First-principles data

tungsten titanium molybdenum telluride W₂TiMoTe₈ (Pmm2, no. 25), Bi substitutional on Ti (Bi_Ti), 1/4 substitution by optB88-vdW → DOS near EF (about ±0.4 eV) 0.393 states/eV per atom
Ti2NbB4 (Immm) by HSE → calculated E_gap 0.00 eV
Au₇AgIn₆Sn₂ intermetallic (Pmm2, no. 25), Bi substitutional on Sn (Bi_Sn) (next to 2 Ag and 5 Au), 1/4 substitution by r²SCAN → a-axis lattice constant 3.760 angstrom, b-axis lattice constant 8.666 angstrom, c 10.53 angstrom, doped-site bond distance d_avg, averaged over the 7 nearest neighbours 3.058 angstrom, volume change per atom 0.632 %
Hf₃Pd₂In₃ intermetallic (P6̄2m, no. 189), (101̄0) facet, 6.4 Å slab by GGA-PBEsol → DOS near EF (about ±0.2 eV) 0.973 states/eV per atom
strontium magnesium arsenide SrMg₂As₂ (P3̄m1, no. 164), (112̄0) facet, 17.6 Å slab by GGA-PBEsol → ionization energy 4.26 eV
wolframite-type GaTaO₄ by LAK → calculated maximum bandgap in the neighbourhood of the Fermi energy 4.344 eV, calculated E_gap (HOMO-LUMO) 4.344 eV [experiment: band gap = 4.61 eV (powder, diffuse reflectance)]
Ba₄As₂ClI (P2/m, no. 10) by evGW0@r2SCAN → calculated maximum bandgap in the neighbourhood of the Fermi energy 2.042 eV, calculated E_gap (HOMO-LUMO) 2.042 eV
Zn8S5Se3 (Pmm2) by HSE12s → calculated maximum bandgap in the neighbourhood of the Fermi energy 2.669 eV, calculated E_gap (HOMO-LUMO) 2.669 eV
CaCu₂Al₂ intermetallic (I4/mmm, no. 139), (100) facet, 8.3 Å slab by r²SCAN → avg. NN distance rNN 2.544 angstrom, film thickness (nucleus to nucleus) 7.208 angstrom, shortest nearest-neighbor distance 2.391 angstrom
Y3Rh9Sn3Si2 (P-62m), neutral Si vacancy, 34-atom cell by mTASK → DOS near EF (about ±0.4 eV) 0.341 states/eV per atom
gallium arsenide GaAs (P4₂/mnm, no. 136), (100) facet, 17.3 Å slab by SCAN+rVV10 → calculated direct gap Eg,dir 1.057 eV [experiment: bulk GaAs (sphalerite, F-43m): band gap = 1.43 eV (at Γ)]
ordered Hf₀.₅Zr₀.₅V₂ (F4̄3m, no. 216), neutral Zr-site vacancy (v_Zr), supercell of 24 atoms by MS-B86bl → DOS near EF (about ±0.4 eV) 1.468 states/eV per atom